First-principles data

DFT-PBEsol run on ZrTiTaN3 (P3m1), W_Ta center, substituted fraction x = 1/4 finished: density of states within about 0.4 eV of the Fermi level = 0.367 states/eV per atom
DFT-PBEsol run on W3Ni (Pm-3m), (1 1 1) surface plane, t_film = 11.2 Å finished: mean distance to the nearest neighbour = 2.681 Å, distance between the film's outermost nuclei = 8.805 Å, shortest distance between two atoms = 2.663 Å
optB88-vdW run on hcp Zn (P63/mmc), Cd substituting for Zn, 1 in 36 (remark: doubtful: it includes the strain energy of another functional's geometry) finished: substitution energy = 1.47 eV
DFT-PBEsol run on FeCo, thin (110)-oriented layer, with a thickness of about 8 Å finished: work function = 5.01 eV
LAK run on WSiC2 (P63mc), neutral Vac_W center, 32-atom cell, μi = μi(pure element) (remark: doubtful: it includes the strain energy of another functional's geometry) finished: formation energy = 1.46 eV
DFT (LDA) run on GeBiSbTe4 (R3m), neutral Te_Sb center, 28-atom cell, μi = μi(pure element) finished: formation energy = 0.82 eV
DFT-PBE run on TaN, (11-20) film, about 10 Å thick finished: density of states within about 0.2 eV of the Fermi level = 0.442 states/eV per atom
DFT-PBEsol run on V3As2Se3 (P31m), neutral vanadium-on-As antisite defect, 24 atoms/cell (remark: doubtful) finished: mean outward shift of the defect site's first shell of neighbours = 0.331 Å, largest shift of a host atom = 0.536 Å
DFT-PBE run on Ru2Sb2TeS (P21), (1 0 0) surface plane, t_film = 11.9 Å finished: surface energy = 0.93 J/m²
rev-vdW-DF2 run on ScAlN2 (I41/amd), (0 0 1) surface plane, t_film = 4.2 Å finished: calculated band gap = 1.05 eV
DFT-PBEsol run on Cd3Hg3Se2Te4 (P3m1), Ga_Cd center (next to 3 Se and 1 Te), substituted fraction x = 1/9 finished: substitution energy = 0.80 eV
DFT-PBE run on 9R-zinc sulfide, (11-20) surface plane, t_film = 7.7 Å finished: surface energy = 0.38 J/m²
PET-MAD-S 1.6 (machine-learned potential) run on AuAg (R-3m) finished: formation energy = -0.04 eV per atom; vs measured: Ag0.5Au0.5 (alloy, Fm-3m): formation enthalpy = -0.95 kcal/mol (solid solution)
HSE06@PBE run on SnF2 (Fm-3m), (111) surface, 6.7 Å film finished: calculated band gap = 4.76 eV
DFT-PBE run on B1 yttrium nitride, (1 1 0) surface plane, t_film = 5.2 Å finished: surface energy = 2.49 J/m²
DFT-PBEsol run on rocksalt potassium chloride (Fm-3m) finished: lattice constant a = 6.223 Å, density = 2.054 g/cm³, mean distance to the nearest neighbour = 3.112 Å, shortest distance between two atoms = 3.112 Å; vs measured: a = 6.29 Å (300 K), density = 1.99 g/cm³ (300 K)
DFT-PBE run on HfZr2S6, sheet finished: ionization energy = 6.44 eV
DFT-PBEsol run on Al3Ga5Te2Se2S4 (P1) finished: mean distance from Ga to its 4 nearest neighbours = 2.476 Å
DFT-PBE run on CeHf3O8 (Pm-3m) finished: density = 9.653 g/cm³, mean distance to the nearest neighbour = 2.225 Å, lattice constant a = 5.171 Å, mean distance from Ce to its 8 nearest neighbours = 2.306 Å, mean distance from Hf to its 8 nearest neighbours = 2.217 Å
DFT (r2SCAN) run on NbW3S4Se4, nanosheet finished: formation energy = -0.82 eV per atom
DFT-PBEsol run on RuNi2Cu2 (C2/m), (001) surface, 8.1 Å film finished: work function = 4.53 eV
RPBE run on monoclinic HfO2 (P21/c), (010) surface, 5.2 Å film finished: calculated band gap = 2.25 eV; vs measured: bulk HfO2 (P21/c): band gap = 5.9 eV
DFT-PBEsol run on L12 Fe3Pd, (1 1 1) surface plane, t_film = 6.5 Å finished: density of states within about 0.2 eV of the Fermi level = 1.348 states/eV per atom, spin polarisation near the Fermi level = -73.85 %, largest spin moment on one atom = 2.890 μB
DFT-PBE run on PdNiAuAg (Cm) (remark: doubtful) finished: density of states within about 0.4 eV of the Fermi level = 0.922 states/eV per atom, spin polarisation near the Fermi level = -43.29 %
optB88-vdW run on Sc2In2AlN5 (Imm2), (010) surface, 4.5 Å film (remark: doubtful: it includes the strain energy of another functional's geometry) finished: surface energy = 1.02 J/m²
EAM (force field) run on Ag (Fm-3m), (110) surface, 8.8 Å film finished: surface energy = 1.02 J/m²; vs measured: Ag (Fm-3m): mean surface energy = 1.14 J/m² (crystal-vapor)
DFT (r2SCAN) run on tetragonal BaO2 (I4/mmm), (110) surface, 13.3 Å film finished: surface energy = 0.49 J/m²
PBE+D3(BJ) run on alpha-mercuric iodide (P42/nmc), nanosheet, 3 layers thick finished: cleavage energy = 0.24 J/m²
DFT-PBEsol run on Mg2HgZn2Te5 (Cm), neutral Mg_i center, 30-atom cell, μi = μi(pure element) (remark: doubtful: it includes the strain energy of another functional's geometry) finished: formation energy = 0.44 eV
r2SCAN+rVV10 run on Hf4P2Se3SCl2, nanosheet finished: calculated band gap = 0.46 eV
DFT-PBEsol run on Zn5Se4Te (R3m), (11-20) surface plane, t_film = 8.0 Å (remark: doubtful: it includes the strain energy of another functional's geometry) finished: surface energy = 0.41 J/m²
r2SCAN+D3(BJ) run on In4Se3S (C2/m), nanosheet, 1-layer-thick film finished: mean distance to the nearest neighbour = 2.600 Å, height between the outermost atoms = 5.379 Å, lattice constant a = 3.978 Å, lattice constant b = 6.884 Å